DFT results

Formula  Symmetry  System  Functional  Remark  Result  experimental value
Cd5HgSTe5  No. 156  P at the Te position (P_Te) (site 5 of 5), 1/15 substitution  MACE-MPA-0 (machine-learned potential)  -  energy of substitution 0.94 eV  -
ordered AlP0.5As0.5  No. 160  (11-20) slab, 5.9 Å thick film  HSE03  -  E_vac − E_CBM 5.04 eV  -
NaBiF4 (sodium bismuth fluoride)  No. 166  (11-20) slab, 4.1 Å thick film  PBEsol  -  calculated E_gap 4.34 eV  -
SrAlGe  No. 187  -  r2SCAN+SOC  -  ΔE_f -0.56 eV atom⁻¹  -
ordered Sn0.5Ge0.5Se2  No. 10  -  PBE+D3(BJ)  -  ΔE_f -0.25 eV atom⁻¹  -
Zn2GaAl2InO8  No. 12  -  PBE  -  electron band mass 0.26 m_e  -
CuTlSe2  No. 122  (110) slab, 8.3 Å thick film  HSE06  -  E_vac − E_CBM 4.69 eV  -
CoNiSi4  R-3m  neutral Ni interstitial, 24-atom cell, from the pure elements  PBEsol  -  formation enthalpy 0.51 eV  -
HfTiNbN3  C2  -  PBEsol  -  a-axis length 5.338 Å; b lattice parameter 9.333 Å; c 3.086 Å; density ρ 9.559 g cm⁻³; mean NN distance 2.156 Å; mean bond length at the Ti site for 6-fold coordination 2.164 Å  -
ZnCr2Se4  Fd-3m  -  PBE  -  density ρ 5.423 g cm⁻³; mean NN distance 2.502 Å; a-axis length 10.59 Å; mean bond length at the Zn site for 4-fold coordination 2.486 Å  density = 5.55 g/cm³ (spinel, X-ray), a = 10.486 Å (cubic spinel, 50 K, synchrotron X-ray powder diffraction)
ordered Ga0.5Al0.5Te  No. 156  -  LDA  -  electron band mass 0.28 m_e  -
GaS (gallium(II) sulfide)  No. 166  -  PBE+D3(BJ)  -  a-axis length 3.616 Å; c 23.08 Å; density ρ 3.880 g cm⁻³; mean NN distance 2.358 Å; avg. interlayer spacing 7.692 Å  a = 3.605, c = 23.45 Å (3-layer polytype, powder X-ray diffraction); GaS (hexagonal (lamellar), P63/mmc): density = 3.86 g/cm³
TiGeSi2O8  No. 71  -  LDA  -  calculated max. energy gap near E_F 1.485 eV; calculated energy of the lowest unoccupied state relative to the highest occupied state 1.485 eV  -
MgCdZnS3  No. 156  neutral Zn monovacancy (V_Zn), calculated in a cell of 24 atoms  PBEsol  -  mean outward relaxation of the nearest neighbours around the defect 0.071 Å; max. displacement of host atoms 0.141 Å  -
ScTaC2  No. 166  (11-20) slab, 9.6 Å thick film  PBEsol  -  D(E) averaged from about 0.2 eV below to about 0.2 eV above E_F 0.271 states/eV per atom  -
wurtzite MgS  P63mc  (10-10) surface, 10.5 Å film  LAK  -  surface energy 0.67 J/m^2  -
ZrWSi  P31m  neutral Si vacancy (next to 3 W and 6 Zr), 27-atom cell  r2SCAN  -  D(E) averaged from about 0.4 eV below to about 0.4 eV above E_F 0.705 states/eV per atom  -
diamond cubic silicon  No. 227  -  SevenNet-l3i5 (machine-learned potential)  -  compression modulus 92 GPa  bulk modulus = 99 GPa (experimental reference value)
LaRhSi3  I4mm  (100) surface, 12.7 Å film  rVV10  -  electron work function 4.05 eV  -
Ni2Au3Al3  No. 99  (110) slab, 4.6 Å thick film  PBEsol  -  electron work function 4.72 eV  -
SrCo2As2  No. 139  neutral Co monovacancy (V_Co), relative to the pure elements, supercell of 25 atoms  r2SCAN  doubtful: it includes the strain energy of another functional's geometry  formation enthalpy 0.36 eV  -
Al5N2P2As  R3m  (11-20) surface, 5.4 Å film  RPBE  -  E_vac − E_CBM 4.38 eV  -
nevskite (bismuth monoselenide)  No. 164  neutral H at an interstitial site (H_i), calculated in a cell of 36 atoms  PBE+D3(BJ)  -  max. displacement of host atoms 0.213 Å  -
TiNbAlC  P-6m2  (11-20) surface, 7.6 Å film  PBEsol  -  mean NN distance 2.239 Å; film thickness (nucleus to nucleus) 6.054 Å; closest atom–atom distance 2.015 Å  -